DFT results

According to r2SCAN, zircon-type LuPO4 (space group I41/amd) has a bulk modulus of 163 GPa. Measurements on it find a bulk modulus of 184 GPa (powder, high-pressure X-ray diffraction).

At the r2SCAN level, A15 Nb3Te shows a bulk modulus of 176 GPa.

According to r2SCAN, BeB2C4 (space group Cm, monoclinic) has a bulk modulus of 183 GPa.

At the r2SCAN+U level, MnSi2B2O8 (space group P-1, triclinic) shows a bulk modulus of 140 GPa.

According to r2SCAN, UZrMo4 (space group R3m) has a bulk modulus of 168 GPa.

According to r2SCAN, PrNiSb (space group F-43m, cubic) has a bulk modulus of 88 GPa.

At the r2SCAN level, CrCo3P2 (space group P2_1/m, monoclinic) shows a bulk modulus of 208 GPa.

At the r2SCAN+U level, AlCr4SiS8 (space group P2_1, monoclinic) shows a bulk modulus of 60 GPa.